Al2SSe2 [Imm2]
functional: r2SCAN
unit-cell parameter a: 3.831 Å
lattice constant b: 11.41 Å
unit cell dimension c: 5.577 Å
theoretical density: 3.324 g/cm³
mean nearest-neighbour distance: 2.282 Å
average distance between Se and its 3 nearest neighbours: 2.431 Å

monoclinic ordered Ac$_2$Se$_{1.5}$S$_{0.5}$Te [Cm]
functional: PBEsol
unit-cell parameter a: 18.00 Å
lattice constant b: 4.966 Å
unit cell dimension c: 8.618 Å
theoretical density: 7.030 g/cm³
mean nearest-neighbour distance: 3.069 Å
interaxial angle β in the conventional cell: 118.6 °

tetragonal Cu$_2$CdSnTe$_4$ [I-42m], under uniaxial strain of +1.6% in the [001] direction
functional: r2SCAN
unit-cell parameter a: 6.216 Å
unit cell dimension c: 12.57 Å
theoretical density: 5.939 g/cm³
mean nearest-neighbour distance: 2.648 Å
minimum distance from Te to its nearest neighbors: 2.588 Å
distance from Te to its farthest first-shell neighbor: 2.842 Å
observed: unstrained Cu2CdSnTe4 (stannite, I-42m): density = 6.127 g/cm³ (300 K, X-ray); unstrained Cu2CdSnTe4 (tetragonal, I-42m): a = 6.196 Å

Si2S3O [C2], +3% biaxial strain in the (010) plane
functional: HSE06
unit-cell parameter a: 9.937 Å
lattice constant b: 5.634 Å
unit cell dimension c: 5.422 Å
theoretical density: 2.131 g/cm³
mean nearest-neighbour distance: 1.886 Å
minimum distance from S to its nearest neighbors: 2.123 Å

VCrPt4 [Pmmm], -1.5% uniaxial strain along [010]
functional: r2SCAN
remark: doubtful
unit-cell parameter a: 2.781 Å
lattice constant b: 3.713 Å
unit cell dimension c: 8.468 Å
theoretical density: 16.78 g/cm³
mean nearest-neighbour distance: 2.685 Å
minimum distance from Pt to its nearest neighbors: 2.680 Å

orthorhombic BaPb$_3$Te$_4$ [Cmmm]
functional: r2SCAN
unit-cell parameter a: 9.452 Å
lattice constant b: 13.35 Å
unit cell dimension c: 4.718 Å
theoretical density: 7.082 g/cm³
mean nearest-neighbour distance: 3.295 Å

SrCaAu2Zn2 [C2/m]
functional: PBEsol
unit-cell parameter a: 7.814 Å
lattice constant b: 4.504 Å
unit cell dimension c: 7.709 Å
theoretical density: 7.986 g/cm³
mean nearest-neighbour distance: 2.813 Å
average distance between Sr and its 14 nearest neighbours: 3.447 Å

monoclinic BaLaPd$_2$P$_2$ [C2/m]
functional: r2SCAN
unit-cell parameter a: 7.364 Å
lattice constant b: 4.242 Å
unit cell dimension c: 8.741 Å
theoretical density: 6.702 g/cm³
mean nearest-neighbour distance: 2.722 Å
average distance between La and its 12 nearest neighbours: 3.175 Å

monoclinic MoSeTe [Pm]
functional: r2SCAN+D3(BJ)
unit-cell parameter a: 5.904 Å
lattice constant b: 3.415 Å
unit cell dimension c: 7.157 Å
theoretical density: 7.166 g/cm³
mean nearest-neighbour distance: 2.590 Å
interaxial angle β in the conventional cell: 103.7 °

cubic aluminum vanadate (AlVO$_4$) [F-43m], at 1.5 GPa
functional: HSE06
unit-cell parameter a: 7.894 Å
theoretical density: 1.916 g/cm³
mean nearest-neighbour distance: 1.692 Å
minimum distance from O to its nearest neighbors: 1.683 Å
distance from O to its farthest first-shell neighbor: 1.735 Å
dilatation ΔV/V: -1.343 %

tetragonal Sc$_3$Co$_2$Ga [P4/mmm]
functional: r2SCAN
unit-cell parameter a: 3.197 Å
unit cell dimension c: 9.829 Å
theoretical density: 5.329 g/cm³
mean nearest-neighbour distance: 2.743 Å
minimum distance from Ga to its nearest neighbors: 2.906 Å
distance from Ga to its farthest first-shell neighbor: 3.284 Å

trigonal Sr$_2$TeCl$_2$ [P-3m1]
functional: r2SCAN
unit-cell parameter a: 4.809 Å
unit cell dimension c: 8.056 Å
theoretical density: 3.846 g/cm³
mean nearest-neighbour distance: 3.059 Å

LiSr2AgO4 [P4/mmm]
functional: HSE06
unit-cell parameter a: 5.700 Å
unit cell dimension c: 3.400 Å
theoretical density: 5.321 g/cm³
mean nearest-neighbour distance: 2.158 Å
minimum distance from Li to its nearest neighbors: 2.040 Å
distance from Li to its farthest first-shell neighbor: 2.040 Å

rhombohedral SbCrF$_6$ [R-3]
functional: r2SCAN
remark: doubtful: two programs disagree under PBEsol
unit-cell parameter a: 5.270 Å

tetragonal CoPt$_3$ [I4/mmm]
functional: r2SCAN
unit-cell parameter a: 3.863 Å
unit cell dimension c: 7.752 Å
theoretical density: 18.50 g/cm³
mean nearest-neighbour distance: 2.731 Å

MoSi2-type AlAu$_2$ [I4/mmm]
functional: r2SCAN
unit-cell parameter a: 3.344 Å
unit cell dimension c: 8.792 Å
theoretical density: 14.22 g/cm³
mean nearest-neighbour distance: 2.735 Å

orthorhombic BaSrMgAs$_2$ [Cmc2$_1$], at 0.5 GPa
functional: r2SCAN
unit-cell parameter a: 4.530 Å
lattice constant b: 17.51 Å
unit cell dimension c: 7.615 Å
theoretical density: 4.388 g/cm³
mean nearest-neighbour distance: 2.891 Å
minimum distance from Sr to its nearest neighbors: 3.058 Å

monoclinic PdAgO$_2$ [C2/m]
functional: r2SCAN
unit-cell parameter a: 13.08 Å
lattice constant b: 3.031 Å
unit cell dimension c: 6.172 Å
theoretical density: 7.503 g/cm³
mean nearest-neighbour distance: 2.029 Å
interaxial angle β in the conventional cell: 117.0 °

tetragonal DyTi$_2$Co$_2$ [I4/mmm], under uniaxial strain of -0.75% in the [100] direction
functional: PBEsol
unit-cell parameter a: 4.075 Å
unit cell dimension c: 9.773 Å
theoretical density: 7.696 g/cm³
mean nearest-neighbour distance: 2.489 Å
minimum distance from Co to its nearest neighbors: 2.255 Å
distance from Co to its farthest first-shell neighbor: 2.425 Å

RbAu2PSe4 [I222], at 1.5 GPa
functional: HSE06
unit-cell parameter a: 6.406 Å
lattice constant b: 8.082 Å
unit cell dimension c: 8.673 Å
theoretical density: 6.111 g/cm³
mean nearest-neighbour distance: 2.442 Å

orthorhombic cuprous chromite (CuCrO$_2$) [Cmcm], at 3 GPa
functional: PBEsol
unit-cell parameter a: 2.934 Å
lattice constant b: 4.854 Å
unit cell dimension c: 11.51 Å
theoretical density: 5.981 g/cm³
mean nearest-neighbour distance: 1.861 Å
minimum distance from O to its nearest neighbors: 1.829 Å

SnGeSeTe [R3m], +3% biaxial strain in the (0001) plane
functional: r2SCAN
unit-cell parameter a: 4.331 Å
unit cell dimension c: 21.33 Å
theoretical density: 5.720 g/cm³
mean nearest-neighbour distance: 2.867 Å
minimum distance from Sn to its nearest neighbors: 2.858 Å
distance from Sn to its farthest first-shell neighbor: 2.858 Å

trigonal BaHOBr [P3m1]
functional: r2SCAN
unit-cell parameter a: 4.497 Å
unit cell dimension c: 5.019 Å
theoretical density: 4.425 g/cm³
mean nearest-neighbour distance: 1.873 Å
average distance between Ba and its 3 nearest neighbours: 2.628 Å

Sc3ZrCu2 [P4/mmm]
functional: r2SCAN
unit-cell parameter a: 3.227 Å
unit cell dimension c: 11.07 Å
theoretical density: 5.086 g/cm³
mean nearest-neighbour distance: 2.873 Å
average distance between Zr and its 12 nearest neighbours: 3.227 Å

orthorhombic lanthanum yttrium oxide [Pnma], (001) plane strained biaxially by +1.2%
functional: r2SCAN
unit-cell parameter a: 6.162 Å
lattice constant b: 8.629 Å
unit cell dimension c: 5.823 Å
theoretical density: 5.917 g/cm³
mean nearest-neighbour distance: 2.283 Å
minimum distance from Y to its nearest neighbors: 2.244 Å
observed: LaYO3 (Pnma): a = 6.086, b = 8.511, c = 5.89 Å (powder, diffraction, on the paper's own axes)

monoclinic silicon carbide (SiC) [C2/m], under uniaxial strain of -1.2% in the [100] direction
functional: HSE06
unit-cell parameter a: 9.983 Å
lattice constant b: 3.087 Å
unit cell dimension c: 5.585 Å
theoretical density: 3.133 g/cm³
mean nearest-neighbour distance: 1.743 Å
minimum distance from Si to its nearest neighbors: 1.902 Å
observed: unstrained SiC (phase not stated): density = 3.22 g/cm³ (298 K)

monoclinic ZnAsS$_3$ [C2/m], (001) plane strained biaxially by +1.5%
functional: HSE06+D3
unit-cell parameter a: 6.164 Å
lattice constant b: 10.68 Å
unit cell dimension c: 6.882 Å
theoretical density: 3.640 g/cm³
mean nearest-neighbour distance: 2.241 Å
minimum distance from Zn to its nearest neighbors: 2.579 Å

tetragonal BaMg$_2$Bi$_2$ [I4/mmm]
functional: r2SCAN
unit-cell parameter a: 4.655 Å
unit cell dimension c: 15.06 Å
theoretical density: 6.148 g/cm³
mean nearest-neighbour distance: 3.129 Å
observed: BaMg2Bi2 (Al2CaSi2 type, P-3m1): density = 5.95 g/cm³ (X-ray density)

CdInGaSe2Te2 [C2], at 1 GPa
functional: r2SCAN
unit-cell parameter a: 8.490 Å
lattice constant b: 11.36 Å
unit cell dimension c: 6.095 Å
theoretical density: 5.517 g/cm³
mean nearest-neighbour distance: 2.540 Å
minimum distance from In to its nearest neighbors: 2.611 Å

hexagonal InGaBP$_3$ [P6$_3$mc], (0001) plane strained biaxially by -2%
functional: r2SCAN
unit-cell parameter a: 3.652 Å
unit cell dimension c: 19.10 Å
theoretical density: 4.339 g/cm³
mean nearest-neighbour distance: 2.199 Å
minimum distance from Ga to its nearest neighbors: 2.296 Å
distance from Ga to its farthest first-shell neighbor: 2.304 Å

YScInN3 [P2/m]
functional: HSE06
unit-cell parameter a: 5.764 Å
lattice constant b: 3.329 Å
unit cell dimension c: 7.999 Å
theoretical density: 6.290 g/cm³
mean nearest-neighbour distance: 2.314 Å
interaxial angle β in the conventional cell: 90.06 °

monoclinic KLiSnS$_2$ [C2/m], at 3 GPa
functional: HSE06
unit-cell parameter a: 14.45 Å
lattice constant b: 3.892 Å
unit cell dimension c: 8.541 Å
theoretical density: 3.224 g/cm³
mean nearest-neighbour distance: 2.511 Å
minimum distance from K to its nearest neighbors: 3.043 Å